Computed values

EAM (force field) run on Al1 Cu1 (space group Pmmn) (remark: doubtful: it relaxed to a cell whose proportions differ from the given one's by over 8%) finished: atomic volume = 14.5 Å³ per atom; vs lab value: Al1 Cu1 (C2/m): volume = 14.03 Å³/atom (diffraction)
HSE03 run on KGe3P3 (space group Pmc21) finished: theoretical direct band gap = 1.805 eV
DFT-r2SCAN run on PdCo (space group R-3m) (remark: not the ground state) finished: DOS within ~0.4 eV of E_F = 1.233 states/eV per atom, maximum spin magnetic moment on a single atom = 2.094 Bohr magnetons; vs lab value: PdCo (phase not stated): ordered moment = 1.97 μB (for Co, neutron diffraction)
SCAN run on LaYC2I2 (space group Cm), +3.6% biaxial strain in the (001) plane finished: DOS within ~0.2 eV of E_F = 0.312 states/eV per atom
DFT-PBE run on Co6 Fe1 Mn1 (space group P4/mmm) (remark: doubtful: it includes the strain energy of another functional's geometry) finished: formation energy = 0.08 eV per atom
DFT-r2SCAN run on cubic K₂SnBr₆ (space group Fm-3m) finished: atomic volume = 33.5 Å³ per atom
PBE+D3(BJ) run on rock-salt CdS (space group Fm-3m) finished: atomic volume = 20.0 Å³ per atom; vs lab value: CdS (F-43m): volume = 24.81 Å³/atom (diffraction)
DFT-PBEsol run on zinc-blende ZnS (space group F-43m), +0.75% biaxial strain in the (110) plane finished: theoretical bandgap = 2.00 eV; vs lab value: unstrained ZnS (F-43m): band gap = 3.7 eV (295 K, optical transmission)
PW91 run on Nb1 O7 Y3 (space group Cmmm), under 10 GPa finished: atomic volume = 12.9 Å³ per atom
EAM (force field) run on Fe2Co3Ni3 (space group P4mm), +1.5% biaxial strain in the (001) plane finished: strain-induced change in total energy = 1.627 meV/atom, mean biaxial stress (tension positive) = 1.420 GPa
DFT-PBEsol run on Ga1 N3 Sc2 (space group P-3m1) finished: unit-cell parameter a = 3.124 angstrom, c-axis lattice parameter = 7.492 angstrom, D_calc = 5.288 g/cm³, mean nearest-neighbour (NN) spacing = 2.183 angstrom
DFT-r2SCAN run on Li1 Na1 Nb2 O6 (space group R3), -1% (0001) biaxial strain finished: harmonic mean of the directional hole effective masses = 2.368 m₀
DFT-PBE run on LaScSi2O7 (space group C2), +2.4% biaxial strain in the (010) plane, other dimensions held finished: electron band mass = 2.93 m₀
DFT-PBEsol run on S1 V1 (space group Cmcm), constrained to the VSe lattice finished: mean nearest-neighbour (NN) spacing = 2.533 angstrom, average nearest-neighbor distance at the 6-coordinate S site = 2.565 angstrom
DFT-PBE run on As1 Ga1 In1 P1 (space group Cm) finished: d_min(In–first shell) = 2.566 angstrom, longest In–neighbour distance in the first coordination sphere = 2.675 angstrom
DFT-r2SCAN run on CsCl-type MgSc finished: DOS within ~0.2 eV of E_F = 1.069 states/eV per atom, Fermi velocity averaged over the Fermi surface = 3.614 10⁵ m/s